Simulation summary

Compound & Space group & Case & Theory & Remark & Result & measured \\
\hline
C$_7$Hf$_2$Sc$_6$ & Fm$\bar{3}$m & He in an interstitial position (He$_{\mathrm{i}}$) & r2SCAN & - & binding energy of one added He atom -0.61 eV; volume that one added He atom takes up -0.1 Å³; change of the cell's net moment with one He atom added 0.79 μB & - \\
LiSc2Te4 & R-3m & - & RPBE & on (0001) & potential of zero charge in RPBE 0.99 V; double layer's capacitance in RPBE 13.1 μF/cm² & - \\
As$_3$Si$_5$V$_4$(001) surface & P4mm & slab: large & RPBE & - & adsorption energy of H by RPBE -0.20 eV; adsorption energy of H less that of S by RPBE 0.79 eV & - \\
AlB$_4$Na & P6/mmm & - & r2SCAN & - & net moment 0.00 μB per atom & - \\
NiRh$_2$Ti & P6$_3$/mmc & - & r2SCAN & the magnetic order is undecided & largest atomic moment 0.45 μB; magnetisation 0.00 T; size of the spin polarisation at Fermi level 0.00 %; lead of parallel spins over the best other order -1 meV per magnetic atom & - \\
FeNb$_2$NiSi$_2$ & Pmc2$_1$ & - & r2SCAN & - & mean energy of a set of vacancies 2.14 eV & - \\
Ca$_2$HgPd$_9$ & P4/mmm & H in an interstitial position (H$_{\mathrm{i}}$) & r2SCAN & - & binding energy of one added H atom 0.58 eV; volume that one added H atom takes up 2.1 Å³; change of the cell's net moment with one H atom added 0.00 μB & - \\
O$_3$Rb$_2$Zn$_2$ & C2/m & - & HSE06 & - & net moment 0.00 μB per atom & - \\
Cs$_2$Se$_3$Th & P2$_1$/m & - & HSEsol & - & computed band gap 2.66 eV & - \\
NbSbS4 & Cmm2 & - & HSE06 & - & computed band gap 0.85 eV & - \\
KNb$_8$O$_{14}$ & C2/m & - & r2SCAN & - & volume 12.3 Å³ per atom & - \\
Zn2Ni3O8 & C2/m & - & r2SCAN+U & - & net moment 0.00 μB per atom & - \\
O$_6$RbTaTe & P$\bar{3}$1c & - & r2SCAN & - & energy of formation -2.06 eV per atom & - \\
Cs$_3$CuPt$_2$ & R$\bar{3}$c & - & PBEsol & - & net moment 0.00 μB per atom & - \\
SrMo2O7 & P-1 & - & HSE06 & - & computed least direct gap 3.24 eV & - \\
BaTi2O5 & C2 & - & PBEsol & - & volume 12.5 Å³ per atom & volume = 12.70 Å³/atom (293 K, diffraction) \\
O$_2$STh$_2$(10$\bar{1}$3) surface & P$\bar{3}$m1 & - & r2SCAN & - & surface energy 1.11 J/m² & - \\
HfTe3 & P21/m & - & vdW-DF-cx & - & net moment 0.00 μB per atom & - \\
TaCo & R-3m & - & r2SCAN & - & computed band gap 0.00 eV & - \\
CsPt$_8$Si$_8$ & C2/m & - & r2SCAN & - & bulk modulus 130 GPa & - \\
GaSe$_2$Sn$_3$Te$_2$Zr$_4$ & Pm & - & r2SCAN & - & energy of formation -0.74 eV per atom & - \\
lanthanum dialuminide(10$\bar{1}$1) surface & P6/mmm & - & r2SCAN & - & surface energy 1.03 J/m² & - \\
Mg$_2$O$_8$RhV$_3$(02$\bar{2}$1) surface & R$\bar{3}$m & - & RPBE & - & adsorption energy of C by RPBE 3.28 eV & - \\
Pd$_5$PtSi$_2$Sn(111) surface & Pm & - & RPBE & - & adsorption energy of CO by RPBE -1.14 eV & - \\
Nb$_2$O$_8$RbTa(100) surface & P2/c & - & DD-RSH-CAM, as a correction to r2SCAN+rVV10 & - & ionisation energy by DD-RSH-CAM 5.44 eV; electron affinity by DD-RSH-CAM -1.01 eV & - \\
ILiMg$_{26}$Se$_{26}$(110) surface & F$\bar{4}$3m & - & r2SCAN & - & surface energy 0.52 J/m² & - \\
Ge$_3$O$_{12}$Te$_2$ & P$\bar{6}$ & - & HSE06 & - & energy of formation -1.18 eV per atom & - \\
ScTi2W2NiCu3 & I4mm & - & r2SCAN & - & spin polarisation of the current, negative for the minority spin 0.00 %; lowest plasma frequency of any direction 2.28 eV; highest plasma frequency of any direction 4.03 eV; resistivity times mean free path 14.2 10⁻¹⁶ Ω m²; resistivity times mean free path, along the best axis 11.2 10⁻¹⁶ Ω m²; resistivity times mean free path, along the worst axis 30.5 10⁻¹⁶ Ω m² & - \\
calcium iridate & C2/m & - & r2SCAN & the magnetic order is undecided & largest atomic moment 0.48 μB; magnetisation 0.04 T; size of the spin polarisation at Fermi level 72 %; lead of parallel spins over the best other order -1 meV per magnetic atom & CaIrO3 (Cmcm): saturation moment per atom = 0.008 μB (polycrystal, 5 K, SQUID magnetometry) \\
CsHf$_6$N$_{12}$Zr$_3$ & P31m & - & PBEsol & - & mean surface energy of the equilibrium shape 0.54 J/m²; share of the equilibrium shape on its main form of face 74 %; flatness of the equilibrium shape 6.28; elongation of the equilibrium shape 1; formation energy of a 5 nm particle -1.486 eV per atom & - \\
CuSi$_3$Ti$_3$ & Cmcm & - & r2SCAN & - & mean energy of a set of vacancies 2.13 eV & - \\
Al$_{16}$Fe$_7$Ti$_6$ & Fm$\bar{3}$m & - & r2SCAN & - & net moment 0.12 μB per atom & - \\